DFT results

With DFT (PBE), we obtain for rhombohedral CoFe(11-20) surface in R-3m (thickness t = 5.1 Å) an average nearest-neighbor distance of 2.422 Å, a vertical distance between the film's topmost and bottommost nuclei of 3.768 Å and a separation of the closest pair of atoms of 2.403 Å. With HSE06@PBE, we obtain for a (111)-oriented slab of cadmium fluoride (about 10 Å thick, with bromine in place of the outermost fluorine) a calculated electronic band gap of 3.12 eV. With DFT (PBEsol), we obtain for MgIn2 in C2/m a separation of the closest pair of atoms of 3.174 Å. With DFT (PBE), we obtain for monoclinic TiTaGeSi3(100) surface in C2 (thickness t = 4.3 Å) a work function of 4.33 eV. Calculations on tetragonal sodium thioantimonate in P-421c with r2SCAN+D3(BJ) (remark: doubtful: it includes the strain energy of another functional's geometry) yield a formation energy per atom of -1.02 eV/atom. Calculations on orthorhombic CoNiPd2Si8 in Pmmm with DFT (r2SCAN) yield a ρ_calc of 5.415 g/cm^3, an average nearest-neighbor distance of 2.345 Å, a lattice parameter a of 3.826 Å, a length of lattice vector b of 5.802 Å, a c lattice constant of 7.669 Å and an average distance from Ni to its 8 nearest neighbors of 2.345 Å. With DFT (LDA), we obtain for Sc(Al)^× (site 4 of 7) in monoclinic ScAl7N8 in Pm (32-atom cell, chemical potentials of the pure elements) (remark: doubtful: it includes the strain energy of another functional's geometry) an E_form of -0.48 eV. Calculations on orthorhombic Li2VAlO4(100) surface in Pmmn (thickness t = 6.1 Å) with DFT (PBEsol) yield an electron affinity (EA) of 2.41 eV. With MACE-MPA-0 (machine-learned potential), we obtain for a neutral Ti interstitial in 1T-TiS2 in P-3m1 (under +3% of biaxial strain in the (0001) plane, 27-atom cell, S-rich) (remark: doubtful: it includes the strain energy of another functional's geometry) an E_form of 0.57 eV. With DFT (PBE), we obtain for the (11-20) surface of TaVC in P3m1 (6.1 Å film) a density of states N(E) averaged over approximately EF ± 0.2 eV of 1.017 states/eV per atom. Calculations on triclinic Sn3Si in P1 with DFT (r2SCAN) yield a calculated electronic band gap of 0.00 eV. With DFT (PBE), we obtain for rutile titanium dioxide(101) surface in P42/mnm (thickness t = 12.5 Å) a calculated Eg (direct) of 1.958 eV. When bulk TiO2 (rutile, P42/mnm) is measured, the smallest direct gap is 3.2 eV. Calculations on monoclinic GeSi3 in C2/m with DFT (PBE) yield a formation energy per atom of 0.02 eV/atom. Calculations on the (111) surface of HfIr3 in Pm-3m (4.5 Å film) with DFT (r2SCAN) yield a work function of 4.55 eV. Calculations on N(O) in cubic rhenium trioxide (1/24 substitution) with SevenNet-0 (machine-learned potential) yield a substitutional energy of 3.21 eV. With r2SCAN+rVV10, we obtain for cubic iron(001) surface in Fm-3m (thickness t = 8.5 Å) (remark: doubtful: it includes the strain energy of another functional's geometry) a γ_surf of 4.11 J m⁻². Experiment gives Fe (phase not stated) a mean surface energy of 2 J/m² (at elevated temperature). Calculations on the (10-10) surface of VMoN2 in P-3m1 (9.6 Å film) with DFT (LDA) (remark: doubtful: it includes the strain energy of another functional's geometry) yield a γ_surf of 2.65 J m⁻². With DFT (PBEsol), we obtain for Fe(Mg)^× (site 3 of 3) in tetragonal Mg6CdFeO8 in P4/mmm (32-atom simulation cell) a density of states N(E) averaged over approximately EF ± 0.4 eV of 0.193 states/eV per atom, a spin polarisation near the Fermi level of -95.37 %, a total spin magnetic moment of the cell of 12.02 μ_B and a maximum local spin moment of 3.635 μ_B. Calculations on cubic gold(111) surface in Im-3m (thickness t = 3.7 Å) with DFT (PBEsol) yield a work function of 5.21 eV. As measured, Au (Fm-3m) has a work function of 5.5 eV ((111) face, two-photon photoemission). Calculations on w-boron nitride(10-10) surface (thickness t = 8.8 Å) with DFT (PBEsol) yield an average nearest-neighbor distance of 1.496 Å, a vertical distance between the film's topmost and bottommost nuclei of 7.217 Å and a separation of the closest pair of atoms of 1.390 Å. Calculations on monoclinic Cd12Se9TeS2 in Cm with Stillinger-Weber (force field) yield a modulus of rigidity (Hill average) of 31.45 GPa, a Young's modulus E in the Hill approximation of 78.95 GPa, a frequency of the highest optical mode at Γ in the computed cell of 348.3 1/cm, a ΔE_mix vs. Cm Cd4Se3Te and Cm Cd4Se3S of -1.294 meV per atom, a VRH Poisson's ratio of 0.255 and a longitudinal acoustic velocity (polycrystalline average) of 4.121 km s⁻¹. With GW (G0W0 from PBE), we obtain for Sb2Se2Te in C2/m a calculated electronic band gap of 0.31 eV. With DFT (r2SCAN), we obtain for As(Ge) (next to 1 Ge and 3 Sn) in trigonal SnGeSi in P3m1 (1/8 substitution) (remark: doubtful) a density of states N(E) averaged over approximately EF ± 0.4 eV of 0.145 states/eV per atom. With r2SCAN+rVV10, we obtain for Sb(Pt) in trigonal TiPtS2Se2 in P-3m1 (1/4 substitution) (remark: doubtful: it includes the strain energy of another functional's geometry) a substitutional energy of 0.92 eV. With SCAN, we obtain for Al(Ge)^× in hexagonal SrAlGe in P-6m2 (24-atom cell, chemical potentials of the pure elements) (remark: doubtful: it includes the strain energy of another functional's geometry) an E_form of 0.63 eV. With DFT (LDA), we obtain for hexagonal Be10HfZr in P6/mmm a V/N of 9.8 Å^3/atom. Calculations on Pb(Ba) in cubic Ba2ZrTiO6 in Fm-3m (1/8 substitution) with DFT (PBEsol) yield a lattice parameter a of 8.135 Å, a ⟨dNN⟩ (dopant site, 12-fold coordination) of 2.873 Å and a relative change in volume per atom of -0.403 %. With optB86b-vdW, we obtain for Ga(Ge) in rhombohedral Co3NiGeSi3 in R3 (1/4 substitution) a density of states N(E) averaged over approximately EF ± 0.4 eV of 0.326 states/eV per atom. Calculations on trigonal lutetium fluoride(10-10) surface in P-3m1 (thickness t = 13.4 Å) with revPBE yield an E_vac − E_VBM of 8.67 eV. Calculations on Sb substituting for Ge in GeSi4C5 in I-4 (1 in 4) with PET-OMAD-S (machine-learned potential) yield a substitutional energy of 1.91 eV. With revTPSS, we obtain for H(i)^× in tetragonal Li2PdH4 in I4/mmm (28-atom cell, chemical potentials of the pure elements) (remark: doubtful: it includes the strain energy of another functional's geometry) an E_form of 1.36 eV. With DFT (PBEsol), we obtain for InGaBi2 in P3m1 a formation energy per atom of 0.09 eV/atom.